Task: estimate the GGA-PBE result for a sheet of SbVTe<sub>4</sub> (uniaxially strained in-plane by +3%, normal to a shortest lattice vector, remaining dimensions unchanged).
Answer: avg. NN distance r<sub>NN</sub> 2.778 Å, thickness excluding van der Waals radii 3.377 Å, shortest Te nearest-neighbour distance 2.718 Å and maximum distance from Te to its first-shell neighbors 3.041 Å

Task: estimate the SevenNet-0 (machine-learned potential) result for VKSe<sub>2</sub> [R3m, No. 160].
Answer: mean atomic volume 24.4 Å³/atom

Q: What does GGA-PBEsol give for Ge9Si5 [R3m] (-1.6% biaxial strain in the (0001) plane)?
A: The mean atomic volume is 21.1 Å³/atom.

Q: What does HSE06@PBE give for AlB<sub>2</sub>N<sub>3</sub> [Amm2, No. 38] (under 3 GPa pressure)?
A: The computed bandgap is 4.72 eV.

Q: What does DFT-LDA give for Mo<sub>3</sub>VN<sub>4</sub> [P2/m, No. 10]?
A: The mean atomic volume is 9.3 Å³/atom.

Task: estimate the rev-vdW-DF2 result for W2O5 [Cmmm] (+1% biaxial strain in the (001) plane).
Answer: cell parameter a 3.991 Å, unit-cell parameter b 12.27 Å, unit cell dimension c 3.806 Å, D<sub>calc</sub> 7.981 g/cc, avg. NN distance r<sub>NN</sub> 1.925 Å and shortest O nearest-neighbour distance 1.887 Å

Task: estimate the GGA-PBEsol result for a sheet of H<sub>2</sub>FeO<sub>2</sub> (biaxially strained in plane by +0.5%) (remark: without LO-TO splitting).
Answer: top zone-centre optical mode 3666 1/cm

Q: What does PBEsol+D3(BJ) give for Sr3AsSb [Pm-3m] (at 1 GPa) (remark: doubtful: the gap is so narrow that the bands may be inverted)?
A: The hole effective mass m<sub>h</sub>* harmonically averaged over directions is 0.073 m0.

Task: estimate the HSE06@PBE result for Ge<sub>2</sub>SiN<sub>4</sub> [I-42d, No. 122] ((100)-plane biaxial strain: -2.25%, cell clamped out of plane).
Answer: computed direct band gap 4.678 eV

Task: estimate the PET-OMat-S (machine-learned potential) result for Ti5Sn3 [P63/mcm] (-1.2% biaxial strain in the (0001) plane).
Answer: mean atomic volume 18.9 Å³/atom
When unstrained Ti5Sn3 (P63/mcm) is measured, the volume is 19.13 Å³/atom (diffraction).

Q: What does revPBE give for a sheet of PtZrS<sub>2</sub>Se<sub>2</sub> (uniaxially strained in-plane by +3%, normal to a shortest lattice vector)?
A: The computed direct band gap is 0.837 eV.

Q: What does GGA-PBE give for AlInYN<sub>3</sub> [P2<sub>1</sub>, No. 4] (strained +3.6% in shear between [100] and [010])?
A: The computed direct band gap is 2.155 eV.

Task: estimate the revPBE+D3(BJ) result for magnesium tin nitride [R3m, No. 160] (remark: without LO-TO splitting).
Answer: top zone-centre optical mode 662 1/cm

Q: What does HSE06@PBE give for RuSbS [P21/c]?
A: The computed bandgap is 1.59 eV.

Q: What does HSE06@PBE give for NbTa<sub>3</sub>N<sub>4</sub>O<sub>4</sub> [Cm, No. 8]?
A: The computed bandgap is 3.38 eV.

Task: estimate the GGA-PBEsol result for Sb<sub>2</sub>MnFeO<sub>6</sub> [R3, No. 146] (uniaxially strained by +3% along [0001]).
Answer: mean atomic volume 12.3 Å³/atom

Q: What does r²SCAN give for ordered Mg<sub>0.5</sub>Zn<sub>0.5</sub>O [R-3m, No. 166] (uniaxially strained by -1% along [0001])?
A: The mean atomic volume is 9.5 Å³/atom.

Task: estimate the GGA-PBE result for ordered Hf<sub>0.5</sub>Zr<sub>0.5</sub>O<sub>2</sub> [P-4m2, No. 115] (under 5 GPa pressure).
Answer: mean atomic volume 11.0 Å³/atom

Task: estimate the PET-OMat-S (machine-learned potential) result for NbNiSi4 [R-3m] (remark: without LO-TO splitting).
Answer: top zone-centre optical mode 380 1/cm

Task: estimate the PET-OMAD-S (machine-learned potential) result for Al<sub>2</sub>AsBi [R3m, No. 160].
Answer: enthalpy of formation -0.09 eV atom⁻¹

Task: estimate the HSE06@PBE result for Al<sub>2</sub>GaBN<sub>4</sub> [P3m1, No. 156].
Answer: computed direct band gap 4.838 eV

Q: What does rev-vdW-DF2 give for MoSnW<sub>2</sub>Se<sub>4</sub>Te<sub>4</sub> [Cm, No. 8] (under biaxial strain of +2% in the (100) plane)?
A: The maximum distance from Mo to its first-shell neighbors is 3.064 Å and the out-of-plane strain normal to (100) is -1.337 %.

Q: What does GGA-PBE give for zinc blende hafnium carbide [F-43m, No. 216]?
A: The effective mass of electrons is 0.46 m0.

Task: estimate the DFT-LDA result for layered Li2MnO3 [C2/m] (at 3 GPa).
Answer: maximum distance from Mn to its first-shell neighbors 1.880 Å and ΔV/V -2.154 %

Task: estimate the TPSS result for Cr<sub>2</sub>ZrHf<sub>2</sub>N<sub>5</sub> [R3m, No. 160] (remark: doubtful: it includes the strain energy of another functional's geometry).
Answer: enthalpy of formation -1.26 eV atom⁻¹

Task: estimate the r²SCAN result for aluminum nitride.
Answer: enthalpy of formation -1.69 eV atom⁻¹
In the lab, it shows a formation enthalpy of -75.6 kcal/mol (single crystal, 298.15 K, oxygen combustion calorimetry).

Task: estimate the MACE-MPA-0 (machine-learned potential) result for A15 SnTa<sub>3</sub> (under biaxial strain of -1.2% in the (001) plane).
Answer: mean atomic volume 18.3 Å³/atom
In the lab, unstrained SnTa3 (Pm-3n) shows a volume of 18.36 Å³/atom (diffraction).

Task: estimate the GGA-PBEsol result for NiPtRu<sub>2</sub>Ge<sub>4</sub> [Pm, No. 6] (+2% axial strain along [100] at fixed cross-section).
Answer: DOS within ~0.4 eV of E<sub>F</sub> 0.443 states/eV per atom, elastic strain energy 5.021 meV/atom and uniaxial normal stress (compression negative) 5.545 GPa

Q: What does GGA-PBEsol give for Ni<sub>3</sub>Co<sub>3</sub>Ru<sub>2</sub> [P4mm, No. 99]?
A: The magnetic moment per atom is 1.09 μB/atom.

Task: estimate the GW (G0W0@PBE) result for STO [P4mm, No. 99].
Answer: computed direct band gap 3.780 eV
When SrTiO3 (cubic perovskite, Pm-3m) is measured, the smallest direct gap is 3.77 eV (single crystal, 300 K, spectroscopic ellipsometry).

Q: What does GGA-PBE give for ordered Cd<sub>0.375</sub>Mg<sub>0.625</sub>S [P3m1, No. 156]?
A: The computed direct band gap is 1.844 eV.

Q: What does optB88-vdW give for PtSnTe<sub>4</sub> [P-3m1, No. 164]?
A: The mean atomic volume is 29.6 Å³/atom.